| Crystal | Space group | System | Method | Remark | Result | lab value |
|---|---|---|---|---|---|---|
| Fe3PtN | Pm-3m | - | GGA-PBEsol | - | E_f -0.21 eV atom⁻¹ | - |
| cesium indium bromide (CsInBr₃) | I4/m | - | DD-r2SCANH with spin-orbit coupling | - | calculated E_gap 1.82 eV | - |
| LiBO2 | Pna21 | - | HSE06 hybrid DFT | - | total (electronic + ionic) dielectric constant 6.8 | - |
| rutile-type PdF₂ | - | - | PBE0 | - | net magnetization 0.00 Bohr magnetons per atom | - |
| Pb₃Al₂O₅Cl₂ | I2₁3 | - | r2SCAN+rVV10 | - | net magnetization 0.00 Bohr magnetons per atom | - |
| LuZnGa | P63mc | - | r2SCAN meta-GGA | - | bulk modulus K 87 GPa | - |
| Mn5Fe2S8 | C2 | - | r2SCAN+rVV10 | - | crystal density 3.44 g/cm3; cohesive energy of the solid 4.34 eV atom⁻¹ | - |
| Zn(OH)2·2H2O | C2 | compare: mixture | RPBE against the same mixture | - | E_RPBE(compound) − E_RPBE(competing-phase mixture) 29 meV atom⁻¹ | - |
| BaZn(SeO₃)₂ | P2₁2₁2₁ | - | r2SCANh | - | calculated smallest direct gap 5.24 eV; crystal density 4.67 g/cm3; E_hull (compound itself excluded from the hull) 48 meV atom⁻¹ | - |
| zinc manganese fluoride (Zn₃Mn₂F₁₂) | C2/m | - | r2SCAN+U+rVV10 | the magnetic order is undecided | net magnetization 0.47 Bohr magnetons per atom | - |
| thorium gold germanide (ThAuGe) | P6₃/mmc | - | r2SCAN meta-GGA | - | mean atomic volume 23.0 Å³ per atom | - |
| B2 LaIn | - | - | r2SCAN meta-GGA | - | crystal density 6.80 g/cm3; cohesive energy of the solid 3.81 eV atom⁻¹; DOS at EF 0.42 per eV per atom | - |
| Na-Ga compound NaGa₄ | I4/mmm | - | r2SCAN meta-GGA | - | mean atomic volume 19.6 Å³ per atom | volume 20.17 Å³/atom (diffraction) |
| lutetium beryllium carbide (LuBeC) | P4₂/mmc | - | r2SCAN meta-GGA | - | shear modulus 64 GPa; Young's modulus (Y) 166 GPa | - |
| Sm5MgBi3 | P63/mcm | - | r2SCAN meta-GGA | 4f moments left out | maximum local magnetic moment 0.16 μ_B; saturation magnetisation μ_0M_s 0.04 T; absolute spin polarisation at the Fermi level 9 %; energy of the lowest non-ferromagnetic order relative to the ferromagnetic state 6 meV per magnetic atom | - |
| Tl₂Pb₂Sb₂Te₃ | R-3m | spin-restricted | r2SCAN+rVV10 | - | crystal density 7.70 g/cm3; cohesive energy of the solid 2.94 eV atom⁻¹; DOS at EF 0.11 per eV per atom | - |
| Hf(AsO₄)Cl | C2/c | - | r2SCAN meta-GGA | - | E_f -2.26 eV atom⁻¹ | - |
| calcium nickel oxide (Ca₂Ni₅O₈) | Immm | - | r2SCAN+U | - | maximum local magnetic moment 1.68 μ_B; absolute spin polarisation at the Fermi level 90 %; energy of the lowest non-ferromagnetic order relative to the ferromagnetic state -50 meV per magnetic atom | - |
| half-Heusler LiInSn | - | - | GGA-PBE | - | mean atomic volume 26.2 Å³ per atom | volume 24.80 Å³/atom (diffraction) |
| strontium zinc phosphide (SrZn₂P₂) | P-3m1 | - | a fit to the RPA's screening (on r2SCAN's bands) | - | screening parameter 1.26 Å⁻¹ | - |
| manganese vanadium oxide (MnVO₄) | I4₁md | - | r2SCAN+U | - | crystal density 4.91 g/cm3; E_hull (compound itself excluded from the hull) 33 meV atom⁻¹ | - |
| Sr-Ca-Pb compound SrCaPb | P4/nmm | - | r2SCAN meta-GGA | - | crystal density 4.66 g/cm3; E_hull (compound itself excluded from the hull) 75 meV atom⁻¹; cohesive energy of the solid 2.92 eV atom⁻¹ | - |
| barium cobalt oxide (Ba₅Co₅O₁₄) | C2 | pH: 14 | a Pourbaix diagram (r2SCAN+U, with tabulated energies of ions and oxides) | - | energy above the Pourbaix hull at pH = 14 and E = 1.23 V 0.18 eV atom⁻¹; fraction of atoms, not counting oxygen and hydrogen, that pass into solution or the gas phase at pH 14 and a potential of 1.23 V 50 %; volume ratio of oxygen-containing solid products to the parent phase at pH 14 and 1.23 V 0.5 | - |
| SrMg(SO₄)₂ | C2/m | - | GGA-PBE | - | E_f -2.07 eV atom⁻¹ | - |
| Li₃Sr₄As₃F₂ | R3m | - | r2SCAN meta-GGA | - | net magnetization 0.00 Bohr magnetons per atom | - |
| Ag2GeTe3 | Cc | - | HSE06 hybrid DFT | - | mean atomic volume 31.5 Å³ per atom | - |
| Cs-Na-Tl-Pb compound Cs₄Na₂Tl₂Pb₇ | P1 | - | r2SCAN meta-GGA | - | net magnetization 0.00 Bohr magnetons per atom | - |
| strontium cadmium arsenide (Sr₂CdAs₂) | Cmc2₁ | - | GGA-PBE | - | crystal density 4.93 g/cm3; E_hull (compound itself excluded from the hull) -72 meV atom⁻¹; cohesive energy of the solid 2.95 eV atom⁻¹ | - |
| Mn2F7 | C2 | - | r2SCAN+rVV10 | - | mean atomic volume 11.7 Å³ per atom | - |
| Si3O5(OH)2 | C2 | - | r2SCAN+rVV10 | - | total (electronic + ionic) dielectric constant 4.3 | - |
| sodium lithium magnesium selenide (NaLiMgSe₂) | P3m1 | - | r2SCANh | - | mean atomic volume 22.2 Å³ per atom | - |
| rubidium lead bromide (RbPbBr₃) | Cmcm | - | r2SCAN+rVV10 | - | mean atomic volume 35.4 Å³ per atom | - |